Computed values

TaMo3Se6Te2 in Cm, +1% uniaxial strain along [100] | rVV10 | density of states N(E) averaged over approximately E_F ± 0.4 eV: 0.422 states/eV per atom | strain energy per atom: 0.318 meV/atom | uniaxial tensile stress (negative in compression): 0.401 GPa
FePdSe4 in R-3 | GGA-PBEsol | density of states N(E) averaged over approximately E_F ± 0.4 eV: 0.651 states/eV per atom | relative energy E_rel (reference: P21/c ordering): 23.45 meV/atom
Yb3InN2 in P6_3/mmc | optPBE-vdW | density of states N(E) averaged over approximately E_F ± 0.4 eV: 1.052 states/eV per atom
TaW3S5Te3 in P3m1, -0.75% biaxial strain parallel to (0001) | r2SCAN+D3(BJ) | density of states N(E) averaged over approximately E_F ± 0.4 eV: 0.213 states/eV per atom | strain energy per atom: 1.815 meV/atom | mean biaxial stress (tension positive): -1.828 GPa
Ca2CrP3 in P-1, -1% biaxial strain parallel to (001) | r²SCAN | density of states N(E) averaged over approximately E_F ± 0.4 eV: 0.387 states/eV per atom | strain energy per atom: 1.065 meV/atom | mean biaxial stress (tension positive): -0.832 GPa
Sn4Ta4TeSe3 in I4mm | r2SCAN+rVV10+SOC | density of states N(E) averaged over approximately E_F ± 0.4 eV: 0.415 states/eV per atom
Ba3SrRh2O9 in P-3m1 | TASK | density of states N(E) averaged over approximately E_F ± 0.4 eV: 0.336 states/eV per atom | spin polarisation near the Fermi level: -94.44 % | highest spin moment of any atom: 1.157 Bohr magnetons
ZrNbFe2P2 in Pmn2_1, [001]–[010] shear strain: +1.5% | GGA-PBEsol (remark: doubtful: the average over energy may be far from the value at the Fermi level itself, and can even change the other way) | density of states N(E) averaged over approximately E_F ± 0.4 eV: 0.647 states/eV per atom
InGaSe2 in P4/mmm | r2SCAN-L | density of states N(E) averaged over approximately E_F ± 0.4 eV: 0.380 states/eV per atom
UPd2Si2 in I4/mmm, +3.6% biaxial strain parallel to (001), zero out-of-plane strain | MS1 | density of states N(E) averaged over approximately E_F ± 0.4 eV: 1.229 states/eV per atom | highest spin moment of any atom: 2.242 Bohr magnetons | strain energy per atom: 38.24 meV/atom | mean biaxial stress (tension positive): 8.712 GPa; vs observed: unstrained UPd2Si2 (I4/mmm): ordered moment = 2.3 μB (for U)
Hf3TaSiGe in Ama2 | HSE03+SOC | density of states N(E) averaged over approximately E_F ± 0.4 eV: 0.359 states/eV per atom
Zr3VC2P2 in P-3m1 | r²SCAN | density of states N(E) averaged over approximately E_F ± 0.4 eV: 0.392 states/eV per atom
orthorhombic MnCoGe | r²SCAN | density of states N(E) averaged over approximately E_F ± 0.4 eV: 0.316 states/eV per atom | spin polarisation near the Fermi level: 14.95 % | highest spin moment of any atom: 3.572 Bohr magnetons; vs observed: ordered moment = 3.54 μB (for Mn, 1.2 K, neutron powder diffraction)
Sr3RuFe2Se9 in P-3m1 | r²SCAN | density of states N(E) averaged over approximately E_F ± 0.4 eV: 0.688 states/eV per atom | spin polarisation near the Fermi level: -36.18 % | highest spin moment of any atom: 3.368 Bohr magnetons
Ta2RuAl3 in P63/mmc | mBEEF | density of states N(E) averaged over approximately E_F ± 0.4 eV: 0.613 states/eV per atom
La2Cu2S5 in P4_2/m | HSE | density of states N(E) averaged over approximately E_F ± 0.4 eV: 0.263 states/eV per atom
Sn3CuPd2 in R-3c | GGA-PBEsol | density of states N(E) averaged over approximately E_F ± 0.4 eV: 0.443 states/eV per atom
IrCo6Ni5 in Cmmm, +1.5% uniaxial strain parallel to [001] | r²SCAN | density of states N(E) averaged over approximately E_F ± 0.4 eV: 0.845 states/eV per atom | spin polarisation near the Fermi level: -60.80 % | highest spin moment of any atom: 2.025 Bohr magnetons | strain energy per atom: 1.505 meV/atom | uniaxial tensile stress (negative in compression): 3.005 GPa
Nb2MoReSe8 in P3m1, -3% biaxial strain parallel to (0001), zero out-of-plane strain | GFN1-xTB (tight binding) (remark: doubtful: it relaxed to a cell whose proportions differ from the given one's by over 8%) | density of states N(E) averaged over approximately E_F ± 0.4 eV: 0.757 states/eV per atom | strain energy per atom: 12.40 meV/atom | mean biaxial stress (tension positive): -3.783 GPa
MnB2 in P6/mmm, +1.2% uniaxial strain parallel to [0001] | GGA-PBEsol | density of states N(E) averaged over approximately E_F ± 0.4 eV: 0.272 states/eV per atom | highest spin moment of any atom: 2.201 Bohr magnetons | MAE (positive for easy axis): -0.023 meV/atom | magnetocrystalline anisotropy constant K (K > 0 for an easy axis): -0.485 MJ/m³ | orbital magnetic moment of the most magnetic element: 0.007 Bohr magnetons | strain energy per atom: 1.002 meV/atom; vs observed: unstrained MnB2 (P6/mmm): ordered moment = 2.6 μB (powder, for Mn, neutron diffraction)
NbRu3O8 in C2/m, P = 10 GPa | LDA | density of states N(E) averaged over approximately E_F ± 0.4 eV: 0.683 states/eV per atom
Mn2Ga5 in P4/mbm, at 3 GPa | LDA | density of states N(E) averaged over approximately E_F ± 0.4 eV: 0.510 states/eV per atom | spin polarisation near the Fermi level: -19.08 % | highest spin moment of any atom: 1.892 Bohr magnetons; vs observed: Mn2Ga5 (P4/mbm) at ambient pressure: ordered moment = 1.777 μB (for Mn, neutron diffraction)
LaSe5 in Cmcm | optB88-vdW | density of states N(E) averaged over approximately E_F ± 0.4 eV: 0.455 states/eV per atom
RuInO4 in P2_1/c | SOGGA | density of states N(E) averaged over approximately E_F ± 0.4 eV: 0.609 states/eV per atom | spin polarisation near the Fermi level: -3.72 % | highest spin moment of any atom: 0.795 Bohr magnetons